Simulation summary

γ-trisilicon tetranitride (Fd3̄m); PBE (remark: without LO-TO splitting); maximum zone-center phonon frequency (no LO-TO splitting): 937 cm-1; vs expt.: Si3N4 (P63/m): highest zone-centre phonon 1047 cm⁻¹ (Raman)
CuIn (R3̄m); PBE+SOC; formation enthalpy: 0.2 eV/atom
ordered InSe₀.₅S₀.₅ (R3m); LDA; formation enthalpy: -0.6 eV/atom
Na2ZnSnO4 (P1); LDA; formation enthalpy: -1.8 eV/atom